Simulation summary

Compound, Symmetry, Case, Functional, Remark, Result, measured
the gas-phase dissociation SnI → Sn + I, -, -, B2GP-PLYP-D3(BJ)//ωB97X-D3(BJ), not checked against measurements; an atom's spin-orbit lowering may be too small, dissociation energy at 0 K 2.83 eV, -
gaseous Cu(CNMe), -, name: (methyl isocyanide)copper, ωB97X-D3(BJ), -, ZPE correction 1.272 eV; lowest vibrational frequency in the harmonic approximation 62 cm⁻¹; highest harmonic vibrational frequency 3179 cm⁻¹, -
alpha-Co, -, substitutional Y atom (YCo), RPBE, this method missed its lab check, "Ω_rel 14.6 Å3; slope of the defect formation energy versus biaxial strain in the (001) plane (tensile positive) -227 meV/%; ∂E_form/∂ε for [100] uniaxial loading with free lateral relaxation, tensile strain positive -64 meV/%", -
"Ge(100)-(2×1), with one H on each dimer atom", -, "band of the Ge-H stretch of GeH bonded to three Ge (one mode per cell) at the reacting site before the step Ge-H* + SiMe3(NMe2) → Ge-SiMe3* + HNMe2, 1.3 nm² cell", rev-vdW-DF2, -, d_avg of the bonds involved in the stretching mode 1.557 angstrom, -
clean Ta-terminated θ-TaN(0001) surface with an adsorbed In_4 cluster, -, "most stable cluster geometry obtained, surface reaction not included", DFT-PBEsol, "the same calculation in r2SCAN+rVV10 missed its lab check; a larger cell may hold a lower, longer shape", "energy gain per atom on clustering of isolated adatoms (positive if clustering is favourable) 0.35 eV; energy required to detach a single atom from the cluster onto the bare surface as an isolated adatom 0.47 eV; per-atom atomization energy of the supported cluster, to free atoms and the bare surface 3.68 eV; E_frag (2 + 2 atoms, fragments adsorbed) 0.72 eV", -
the reaction SiHI2* → SiHI* + I* on Si-terminated MnP-type RhSi(011) (axes b < a < c), -, -, harmonic transition-state theory on r2SCAN+rVV10//rev-vdW-DF2, the same calculation in rev-vdW-DF2 missed its lab check on barriers, "log10 k_f(200 °C) in s⁻¹ 12.3; log10 k_f(300 °C) in s⁻¹ 12.4; log10 k_f(400 °C) in s⁻¹ 12.4; log10 k_b (s⁻¹ per site, unit coverages) at 300 °C 10.0", -
amorphous phase of InGaZnO₄, -, one H2 molecule, PBE0-D3(BJ) on r2SCAN+rVV10 geometries, "not checked against measurements; a learned potential made the glass; for the intact gas, which may also react with the glass; in some cells the energy may include a settling of the glass, or a lower path may be missing, or the gas reacts beyond the saddle", "migration barrier from the lowest-energy site to the highest saddle point on the most favorable path through the glass, median across 5 simulation cells 1.59 eV", -
a-InGaZnO (In:Ga:Zn = 5:1:6), -, "O atom (bonded to 3 In; to 4 In without the defect; 2.91 Å from the defect) at an O vacancy holding one H (charge -1; as H on metal; the missing O was bonded to 1 In, 1 Ga and 1 Zn; nearest metals Ga at 1.8 Å, Zn at 2.1 Å, In at 2.7 Å, In at 3.0 Å and Zn at 3.0 Å)", LAK on r2SCAN geometries, "such values missed their lab check; a learned potential made the glass; it may ionize in a larger cell; metals trap two of the electrons, and in HSE06 such forms are almost never as stable as charge +1; includes a lasting rearrangement of the glass", ¹⁷O quadrupolar coupling constant C_Q 3.03 MHz, -
Hf, "P6₃/mmc, no. 194", ruthenium impurity atoms dissolved, PBEsol on r2SCAN geometries, the same calculation in r2SCAN missed its lab check; this route is in doubt, "activation energy for interstitial diffusion at equilibrium, referenced to the most stable site 1.76 eV", -
a-InGaZnO (In:Ga:Zn = 2:2:1), -, "O atom (bonded to 2 In and 2 Ga at 1.95 to 2.42 Å), pristine, quenched model 5", HSE06 on r2SCAN geometries, such values missed their lab check; a learned potential made the glass, ¹⁷O quadrupolar coupling constant C_Q -2.13 MHz, -
reaction Rh(C2H4)2(Cp)* → Rh(cyclo[CCHCHCHCH])(C2H4)2* + H* on Rh(111), -, -, harmonic transition-state theory on r2SCAN+rVV10//rev-vdW-DF2, the same calculation in rev-vdW-DF2 missed its lab check on barriers; the slab's lower magnetic state isn't used, "log10 k_f(200 °C) in s⁻¹ 7.6; log10 k_f(300 °C) in s⁻¹ 8.6; log10 k_f(400 °C) in s⁻¹ 9.3; log10 k_b (s⁻¹ per site, unit coverages) at 300 °C -9.2; log10 of the reactive sticking coefficient at 300 °C 0.0", -
Er-doped polar orthorhombic HfO₂ (Pca2₁) with Er on 6.25% of cation sites and charge-compensating vacancies on 1.56% of O sites, -, "fully relaxed, one Hf₃₀Er₂O₆₃ SQS, uniform switching through the tetragonal P4_2/nmc structure", DFT (LDA), the same calculation in r2SCAN+rVV10 missed its lab check; the tetragonal structure is distorted; real films switch at far lower fields, "homogeneous-switching coercive field from the path's steepest slope, forward 17.1 MV/cm; homogeneous-switching coercive field from the path's steepest slope, backward 12.7 MV/cm", -
"slab model of the orthorhombic Pca21 ZrO₂ (100) surface (free-standing, 6 cation layers)", -, "polar axis along c, 1 HCl adsorbed on each surface per 26 Å² cell", r2SCAN+rVV10, not checked against measurements, "specific surface energy (mean of both faces, relative to the crystal and free HCl at 0 K) 0.69 J/m^2; ΔE vs. bulk m-phase (P21/c) and free HCl at 0 K 219.6 meV per cation; energy of the parent bulk crystal relative to the bulk monoclinic (P21/c) phase 34.8 meV per cation; adsorption energy per HCl relative to the bare film (negative if favorable) -1.728 eV", -
4L-MoSe₂ in the AbA-BcB-CbC-BcB configuration, -, "site letters run upward through the stack, cations lowercase and anions uppercase", rev-vdW-DF2, not checked against measurements, lattice const. (fixed to the 1L value) 3.294 angstrom; per-interface interlayer cohesive energy 22.86 meV Å⁻²; electrostatic potential offset between vacuum plateaus (top minus bottom) -55.0 mV; 2D electric polarization along the upward surface normal -0.487 pC/m, -
neutral Be atom interacting with a neutral Hf atom in vacuum, -, "lowest potential curve found, separated-atom asymptote set to zero", scalar-relativistic LDA, not checked against measurements, interaction potential at an internuclear distance of 0.15 Å 8584.3 eV; interaction potential at an internuclear distance of 0.2 Å 4737.0 eV; interaction potential at an internuclear distance of 0.25 Å 2865.0 eV; interaction potential at an internuclear distance of 0.3 Å 1861.7 eV; interaction potential at an internuclear distance of 0.35 Å 1266.0 eV; interaction potential at an internuclear distance of 0.4 Å 884.1 eV, -
second transition state in the aqueous cleavage of the Si-N bond of Si(NH2)3-N(SiH3)2 (a cluster model of silicon nitride) by F⁻, -, "3 further explicit waters, etchant at 1 mol/L, associative path; at this point: Si-N breaks", B3LYP-D4/C-PCM, -, Si(central)–N(leaving) bond length 2.794 angstrom; magnitude of the imaginary frequency ν‡ 71 cm⁻¹, -
polar orthorhombic (Pca21) HfO2 with Mg on 3.12% of the cation sites and compensating vacancies on 1.56% of the O sites, -, "(111) film at +3% biaxial strain, one quasi-random Hf31MgO63 cell", DFT (LDA), not checked against measurements, theoretical energy band gap (counting any defect levels) 3.80 eV, -
neutral Ga atom interacting with a neutral Pt atom in vacuum, -, "lowest potential curve found, separated-atom asymptote set to zero", scalar-relativistic LDA, "not checked against measurements; lacks spin-orbit coupling, which matters here", interaction potential at an internuclear distance of 1 Å 181.5 eV; interaction potential at an internuclear distance of 1.1 Å 113.0 eV; interaction potential at an internuclear distance of 1.2 Å 69.16 eV; interaction potential at an internuclear distance of 1.3 Å 41.47 eV; interaction potential at an internuclear distance of 1.4 Å 23.86 eV; interaction potential at an internuclear distance of 1.5 Å 12.63 eV, -
free-standing (100) film of 5 cation layers cut from body-centred tetragonal (P42/mnm) AlN, -, "pristine surface, indexed using lattice parameters 5.3, 5.3 and 3.1 Å", r2SCAN+rVV10, not checked against measurements, "distance between cation planes 1 and 2, counting inward from the surface (average of top and bottom faces) 2.497 angstrom; distance between cation planes 2 and 3, counting inward from the surface (average of top and bottom faces) 2.603 angstrom", -
gas-phase dissociative electron attachment e⁻ + RuCpCl(CO) → RuCpCl⁻ + CO, -, -, B2GP-PLYP-D3(BJ)//ωB97X-D3(BJ), not checked against measurements; a ground state's spin is unsure, thermodynamic threshold energy at 0 K 0.90 eV, -
Ag on Pd's site beside a vacancy of Se in free-standing monolayer PdSe2 (pentagonal), -, -, r2SCAN+rVV10, such values missed their lab check, (0/+) defect level above the top of the valence band -0.13 eV; (0/+) defect level below the bottom of the conduction band 1.74 eV; vacuum-referenced (+1/0) charge transition level -5.74 eV; (−/0) defect level above the top of the valence band 0.99 eV; (−/0) defect level below the bottom of the conduction band 0.62 eV; vacuum-referenced (0/-1) charge transition level -4.62 eV, -
"Be/O co-substituted wurtzite Al₀.₆₇Sc₀.₃₃N (2.08% of cation sites Be, 2.08% of anion sites O)", -, "zero stress, one Al₃₁Sc₁₆BeN₄₇O special quasirandom structure (SQS)", hybrid DFT (HSE06), -, v_L along c at constant D 8.81 km s⁻¹, -
gas-phase reaction Pt(CH3)3Cp → Pt(CH3)Cp + C2H6, -, -, CCSD(T)//PBE0-D3(BJ), not checked against measurements; a ground state's spin is unsure, reaction enthalpy at 298 K 96.8 kJ/mol, -
LaI₂ + I⁻ channel of DEA to gaseous LaI₃, -, -, PBE0-D3(BJ)//ωB97X-D3(BJ), not checked against measurements, thermodynamic threshold energy at 0 K 0.90 eV, -
LaNi₂Si, "R-3m, no. 166", -, RPBE, -, lattice parameter a 4.0572 angstrom; lattice parameter c 15.2432 angstrom, "a = 4.026, c = 15.066 Å (293 K, diffraction)"
a-InGaZnO (In:Ga:Zn = 1:2:1), -, "O atom (bonded to 1 In, 1 Ga and 1 Zn; 3.98 Å from the defect) at an O vacancy (charge +2; the missing O was bonded to 3 Ga; nearest metals Ga at 2.5 Å, Ga at 2.6 Å, Ga at 2.8 Å, Zn at 3.5 Å and Ga at 3.6 Å)", HSE06 on r2SCAN geometries, such values missed their lab check; a learned potential made the glass; includes a lasting rearrangement of the glass, ¹⁷O quadrupolar coupling constant C_Q 5.50 MHz, -
ZnO (P63mc) with F on 6.25% of the O sites (2.6×10²¹ cm⁻³), -, "periodic array of neutral dopants, at the undoped r2SCAN lattice, no spin-orbit coupling", HSE06 on r2SCAN geometries, not checked against measurements, impurity scattering potential for electrons (rms matrix element times cell volume) at q = 0.60 Å⁻¹ and 1.05 eV from the conduction band edge 49 eV Å³, -
"breaking of the Si-Ge bond in a cluster model of SiGe, SiH(GeH₃)(OH)-GeH₃, on reaction with OH⁻ in the aqueous phase", -, "associative pathway, 3 additional explicit waters, etchant concentration 1 mol/L", ωB97M-V/SMD//B3LYP-D4, this method missed its lab check, "electronic energy of the entrance-channel complex relative to the separated-reactant asymptote -78.6 kJ/mol; TS1 electronic energy relative to infinitely separated reactants (Si-O bond forming, H transferring) -35.1 kJ/mol; electronic energy of INT1 (adduct) relative to the isolated reactants -70.7 kJ/mol; electronic energy of the silicon–germanium bond cleavage transition state (TS2) referenced to the infinitely separated reactants -67.4 kJ/mol; electronic energy of the post-cleavage intermediate Int2 (new ligand on the central atom) relative to the separated-reactant asymptote -102.0 kJ/mol; relative electronic energy of TS3 (H transfer, separated reactants set to zero) -72.9 kJ/mol", -
gas-phase reaction ReMe(CO)5 → Re(CO)5 + Me, -, -, CCSD(T)//PBE0-D3(BJ), -, bond dissociation energy at 298 K (as an enthalpy) 240.6 kJ/mol, -
"aqueous oxidation of the Si-H bond of SiH-H on an edge of a ten-atom cage cut from silicon and capped with H, as on a (100) face (a cluster model of silicon) by H2O2", -, "3 extra explicit H2O, [etchant] = 1 M, multistep oxidation pathway", LC-ωPBE-D3(BJ)/SMD//B3LYP-D4, this method missed its lab check, "Gibbs free energy of the reactant complex relative to the separated reactants at 25 °C 29.1 kJ/mol; relative Gibbs energy of the intermediate adduct (25 °C, separated reactants taken as zero) 110.0 kJ/mol; Gibbs free energy of TS2 (H–O bond formation, Si–H and O–O bond cleavage) relative to the separated reactants at 25 °C 158.4 kJ/mol; relative free energy of the product complex (PC) at 25 °C, with the sum of the isolated reactants set to zero -390.4 kJ/mol", -
amorphous Ga2O3, -, "O vacancy holding one H (charge 0; as H on metal; the missing O was bonded to 4 Ga; nearest metals Ga at 1.6 Å, Ga at 2.0 Å, Ga at 2.2 Å, Ga at 2.2 Å and Ga at 3.3 Å)", HSE06 on r2SCAN geometries, not checked against measurements; a learned potential made the glass; it may ionize in a larger cell; this form is never the stable one in HSE06, "standard deviation σ of the entire In, Ga and H hyperfine pattern in ESR 90.3 mT; rms width of the whole ESR spectrum from In, Ga and H hyperfine coupling with the dominant nucleus omitted 41.2 mT; spin PR (fraction of the ~180-atom supercell) 0.042", -
intermediate in the aqueous cleavage of the In-As bond of In(OH)2(H2O)-AsH2 (a cluster model of InAs) by water, -, "3 further explicit waters, in pure water, hydrolysis; at this point: with the bond whole and no new group other than water on the metal", ωB97M-V/SMD//B3LYP-D4, -, Wiberg bond order between the central In and the leaving As 0.48; IAO net charge q(In) of the central atom 1.47 e; IAO-derived partial atomic charge on the As being displaced 0.29 e, -